First-principles data

We ran HSE on Sr4O3 [No. 215] and found that its volume is 26.3 Å³ per atom.

When ordered Zn0.5Cd0.5S0.25Se0.25Te0.5 [No. 42] is calculated with r²SCAN, the volume is 27.7 Å³ per atom.

When LiNbSe3 [No. 161] is calculated with MS-B86bl, the volume is 22.8 Å³ per atom.

When RhSi2 [No. 140] is calculated with HSE, the volume is 13.8 Å³ per atom.

We ran SCAN on LiCdP [No. 166] and found that its volume is 19.0 Å³ per atom.

We ran r²SCAN on CsScCdF6 [P312] and found that its volume is 20.4 Å³ per atom.

When AgCuIn2S4 [No. 121] is calculated with r²SCAN, the volume is 22.8 Å³ per atom.

We ran GGA-PBEsol on CaY2Ag2Au [No. 107] and found that its volume is 23.1 Å³ per atom.

We ran WC on ScAlTa2O8 [Cmmm] and found that its volume is 11.0 Å³ per atom.

When Ag4CuAl5 [P-6m2] is calculated with MACE-MPA-0 (machine-learned potential), the volume is 16.2 Å³ per atom.

We ran PET-OMat-S (machine-learned potential) on magnesium boron nitride (Mg3BN3) [No. 123] (uniaxial strain ∥ [110]: -1.2%) and found that its volume is 10.9 Å³ per atom. Experiment gives unstrained Mg3BN3 (P63/mmc) a volume of 12.46 Å³/atom (diffraction).

We ran PET-OMAD-S (machine-learned potential) on SrCa3Ag [Pm-3m] and found that its volume is 39.6 Å³ per atom.

When ordered Rb0.5Li0.5TlBr0.5Cl1.5 [No. 6] is calculated with r²SCAN, the volume is 32.7 Å³ per atom.

When Ta2V3Re [No. 166] is calculated with GGA-PBEsol, the volume is 15.0 Å³ per atom.

We ran MACE-MPA-0 (machine-learned potential) on B3As2Sb [No. 44] (uniaxial strain ∥ [010]: -1.5%) and found that its volume is 15.2 Å³ per atom.

We ran r²SCAN on Cs4Br2IClF4 [Amm2] and found that its volume is 31.5 Å³ per atom.

We ran r²SCAN on TiNiIn [No. 194] and found that its volume is 15.6 Å³ per atom.

When Ni3SnN [No. 221] is calculated with HSEsol, the volume is 11.1 Å³ per atom.

We ran LDA on Pb2ZnO2BrCl [No. 8] and found that its volume is 19.5 Å³ per atom.

When MgHfN2 [No. 156] is calculated with SevenNet-0 (machine-learned potential), the volume is 12.5 Å³ per atom.

We ran HSE on Cd3Hg2STe4 [R3m] and found that its volume is 33.3 Å³ per atom.

When Ta5Mo3 [P4/mmm] is calculated with MACE-MPA-0 (machine-learned potential), the volume is 17.2 Å³ per atom.

We ran r²SCAN on In2BiSbS6 [No. 31] (under biaxial strain of +0.75% in the (100) plane) and found that its volume is 24.9 Å³ per atom.

We ran PET-OMat-S (machine-learned potential) on ordered In0.5Al1.5PBi [No. 38] and found that its volume is 27.9 Å³ per atom.